LDA run on CuAlSnSe4 (space group I-4, #82), -1% biaxial strain in the (001) plane finished: energy relative to the unstrained cell = 0.960 meV/atom, mean in-plane stress, positive in tension = -0.621 GPa
HSE06 run on Ga3AlN2As2 (space group Cm, #8) finished: formation energy = -0.24 eV/atom
LDA run on Sc6Ga2C (space group Fm-3m), on the lattice of Sc6Ga2O (remark: doubtful: the average over energy may be far from the value at the Fermi level itself, and can even change the other way) finished: density of states within about 0.2 eV of the Fermi level = 0.695 states/eV per atom
HSE06 run on LaAuOS (space group Cmme) finished: lattice constant a = 5.849 Å, lattice constant b = 5.872 Å, lattice constant c = 9.113 Å, density = 8.147 g/cm³, mean distance to the nearest neighbour = 2.377 Å
GGA-PBEsol run on Mg2Ti2Zr (space group I4/mmm, #139) finished: elastic constant C33 = 69.13 GPa, elastic constant C44 = 62.67 GPa, Poisson's ratio (Hill average) = 0.302, longitudinal speed of sound in a polycrystal = 5.265 km/s, transverse speed of sound in a polycrystal = 2.803 km/s, elastic Debye temperature = 344.3 K
r2SCAN+SOC run on TiN (space group P6_3/mmc, #194) finished: density of states within about 0.2 eV of the Fermi level = 0.484 states/eV per atom, energy relative to the rocksalt structure = 112.7 meV/atom
r²SCAN run on MnRh2Ti (space group Fm-3m) finished: volume = 14.3 Å³/atom
PBEsol+DMFT run on Fe2Ni2Al (space group R-3m, #166) finished: largest lasting moment of a d shell in the paramagnet = 2.202 μB, largest instantaneous moment of a d shell = 2.531 μB
r²SCAN run on ZrNi2Al (space group P6_3/mmc, #194) finished: phonon-limited resistivity at 300 K = 23.5 μΩ cm
LDA run on In2Al5Sb4As3 (space group R3m, #160) finished: hole mass (harmonic mean over directions) = 0.131 m_e
HSE06 run on Ti3Ni2Au3 (space group P-62m) finished: formation energy = -0.42 eV/atom
r2SCAN+rVV10+SOC run on Pb3CdTe4 (space group Pmmm, #47) finished: theoretical band gap = 0.00 eV
rev-vdW-DF2 run on Ba3NAs (space group P6_3/mmc, #194) finished: formation energy = -0.91 eV/atom
r²SCAN run on In2B3As2Sb3 (space group R3m, #160) (remark: without LO-TO splitting) finished: highest zone-center phonon frequency = 646 cm-1
M11 run on Mg2MnHgTe4 (space group P3m1, #156), on the lattice of Mg2CdHgTe4 finished: largest spin moment on one atom = 4.836 μB
LDA run on ZrNi4Ag (space group F-43m), +1.2% biaxial strain in the (001) plane finished: volume = 12.5 Å³/atom
RS-DDH run on Sr2Sb2O2S3 (space group C2/m, #12) finished: theoretical smallest direct gap = 1.812 eV; vs experiment: Sr2Sb2O2S3 (P21/c): band gap = 2.44 eV (powder, diffuse reflectance)
HSE06 run on L12 Pt3Cd, +1.6% biaxial strain in the (001) plane, other dimensions held finished: density of states within about 0.2 eV of the Fermi level = 0.760 states/eV per atom, mean Fermi velocity = 5.198 10⁵ m/s, energy relative to the unstrained cell = 10.82 meV/atom, mean in-plane stress, positive in tension = 6.374 GPa
vdW-DF-C09 run on Sr2ZnGa3Al4 (space group P-4m2, #115) finished: formation energy = -0.40 eV/atom
MS1 run on MgCdZn2S4 (space group R3m, #160) finished: mean electron effective mass = 0.21 m_e
HSE06 run on antiperovskite Ca3SnO (space group Pm-3m), -4.5% uniaxial strain along [111] finished: volume = 21.8 Å³/atom; vs experiment: unstrained Ca3SnO (Pm-3m): volume = 22.59 Å³/atom (diffraction)
LDA run on ZnMgPtSb (space group F-43m, #216), on the lattice of LiMgPtSb finished: density of states within about 0.2 eV of the Fermi level = 0.441 states/eV per atom, mean Fermi velocity = 7.656 10⁵ m/s
GGA-PBEsol run on VFeCoAl (space group F-43m, #216) finished: density of states within about 0.2 eV of the Fermi level = 0.812 states/eV per atom, mean Fermi velocity = 1.695 10⁵ m/s, spin polarisation near the Fermi level = 78.31 %, largest spin moment on one atom = 0.585 μB
MACE-MPA-0 (machine-learned potential) run on Ta2CrIr (space group P4/mmm, #123), at 16 GPa finished: lowest optical phonon at the zone centre (negative if imaginary) = 100.2 cm⁻¹
PET-OMAD-S (machine-learned potential) run on Ag5Cu (space group P4/mmm, #123) finished: lowest optical phonon at the zone centre (negative if imaginary) = 63.98 cm⁻¹
GGA-PBEsol run on Cd3HgS3Te (space group Cm, #8) finished: shear modulus (Hill average) = 15.04 GPa, Young's modulus (Hill average) = 41.19 GPa, highest zone-centre vibration of the computed cell = 275.2 cm⁻¹, Poisson's ratio (Hill average) = 0.369, longitudinal speed of sound in a polycrystal = 3.518 km/s, transverse speed of sound in a polycrystal = 1.602 km/s
PET-OMat-S (machine-learned potential) run on NiInSn (space group Ima2) finished: highest zone-centre vibration of the computed cell = 180.4 cm⁻¹
r²SCAN run on CdAl4As4S (space group R3m) finished: lowest optical phonon at the zone centre (negative if imaginary) = 41.74 cm⁻¹, mean lattice thermal conductivity at 300 K = 20.33 W/(m K), lattice thermal conductivity across the c axis at 300 K = 26.45 W/(m K), mean lattice thermal conductivity at 300 K with a single isotope of each element = 20.59 W/(m K)
HSE06+D3(BJ) run on In5GaSe3S3 (space group P3m1, #156) finished: formation energy = -0.65 eV/atom
r2SCAN+rVV10 run on Fe2InB2 (space group Cmmm) (remark: not the ground state) finished: density of states within about 0.2 eV of the Fermi level = 0.271 states/eV per atom, spin polarisation near the Fermi level = -4.47 %, largest spin moment on one atom = 1.592 μB
TASK run on wurtzite HgSe (space group P63mc) finished: theoretical band gap = 0.00 eV; vs experiment: HgSe (F-43m): band gap = 0.0 eV (zero-gap material)
PET-OMAD-S (machine-learned potential) run on TiCu3 (space group Pmmn, #59), -3% uniaxial strain along [010], other dimensions held finished: lowest optical phonon at the zone centre (negative if imaginary) = 110.6 cm⁻¹